Calculated properties

| Crystal | Symmetry | Case | measured | Theory | Remark | Result |
|---|---|---|---|---|---|---|
| 1T-titanium diselenide | - | isolated sheet, 1 ML | - | PBE | doubtful: it includes the strain energy of another functional's geometry | heat of formation -1.12 eV/atom |
| (0 1 0)-oriented GaIn2PAs2 surface | No. 8 | 8.3-Å-thick slab | - | revTPSS | - | E_vac − E_CBM 3.81 eV |
| (11-20)-oriented CuCaP surface | No. 194 | 4.0-Å-thick slab | - | PBEsol | - | E_vac − E_CBM 2.90 eV |
| (11-20)-oriented Ga3AsSb2 surface | No. 156 | 6.3-Å-thick slab | - | PBEsol | - | surface energy γ 0.59 J/m² |
| B20 CoSi | P213 | (001) surface, 6.6 Å film | CoSi (P213): work function = 4.87 eV (polycrystal) | PBE | - | workfunction 4.56 eV |
| Mo2VTiS8 | No. 2 | - | - | r2SCAN+rVV10 | doubtful | mean atomic volume 18.0 Å³/atom |
| (1 1 0)-oriented NiVSi surface | No. 216 | 7.7-Å-thick slab | - | AM05 | doubtful: it includes the strain energy of another functional's geometry | surface energy γ 2.29 J/m² |
| W2Nb2S3Se5 | No. 156 | V_Nb (q = 0) center (next to 6 Se), 36-atom supercell, elemental reference states | - | PBE+D3(BJ) | - | defect formation enthalpy ΔH_f 4.40 eV |
| zinc-blende CdTe | F-43m | - | shear modulus = 14.2 GPa, Young's modulus = 36.5 GPa, C11 = 53.8 GPa (single crystal, 300 K), C12 = 37.4 GPa (zinc blende, 298 K), C44 = 20.4 GPa (cubic), Poisson's ratio = 0.41 (zincblende) | r2SCAN | - | G_VRH 14.08 GPa; Hill-averaged Young's modulus 37.84 GPa; second-order elastic constant C11 51.58 GPa; second-order elastic constant C12 34.71 GPa; second-order elastic constant C44 19.84 GPa; Poisson's ratio ν_H in the Hill approximation 0.344 |
| enargite (Cu3AsS4) | - | - | volume = 18.27 Å³/atom (diffraction) | PBE | - | mean atomic volume 18.8 Å³/atom |
| CuNiRu2 | No. 166 | - | - | PBEsol | - | mean atomic volume 12.3 Å³/atom |
| (0 1 0)-oriented GaLi2 surface | No. 63 | 18.7-Å-thick slab | - | LDA | - | workfunction 3.69 eV |
| (11-20)-oriented A-type yttria surface | - | 3.6-Å-thick slab | - | PBEsol | - | average nearest-neighbour interatomic distance 2.108 Å; film thickness (nucleus to nucleus) 2.051 Å; minimum nearest-neighbour distance 2.084 Å |
| InGaS2 | P-3m1 | sheet, 2 layers | - | r2SCAN+D3(BJ) | - | average nearest-neighbour interatomic distance 2.429 Å; thickness t measured between outermost atomic centres 12.91 Å; average spacing between neighboring layers 7.897 Å |
| W2B | I4/mcm | neutral H interstitial, 24-atom cell | - | PBEsol | - | DOS within ~0.4 eV of E_F 0.521 states/eV per atom |
| AuIn2 | - | (110) film, about 9 Å thick, with Li for the outermost Au | - | WC | - | workfunction 3.69 eV |
| ZrHfGe2S2 | No. 99 | Br_S center (next to 4 Hf and 1 Zr), site fraction 1/8 | - | PBE | - | energy of substitution 1.76 eV |
| (11-20)-oriented ordered Si0.5Ge0.5 surface | No. 156 | hydrogen-terminated film, 4.0 Å thick | - | PBE | - | ionization energy 5.04 eV |
| (11-20)-oriented AuPtBa2As2 surface | No. 187 | 8.9-Å-thick slab | - | PBE | - | DOS within ~0.2 eV of E_F 0.605 states/eV per atom |
| Pd2PtNi5 | P4/mmm | - | - | vdW-DF-cx | - | DOS within ~0.4 eV of E_F 1.521 states/eV per atom; spin polarisation near the Fermi level -53.22 %; largest atomic spin magnetic moment 0.730 Bohr magnetons |
| AuAsO3 | No. 15 | - | - | PBE | - | calculated bandgap energy 1.34 eV |
| Y2C2IBr | - | Te_Br center in a sheet, site fraction 1/4 | - | PBE | - | energy of substitution 1.63 eV |
| lithium metavanadate | No. 15 | - | - | HSE06 | - | calculated bandgap energy 3.95 eV |
| (11-20)-oriented ZrHfCN surface | No. 160 | 9.7-Å-thick slab | - | PBEsol | - | workfunction 3.26 eV |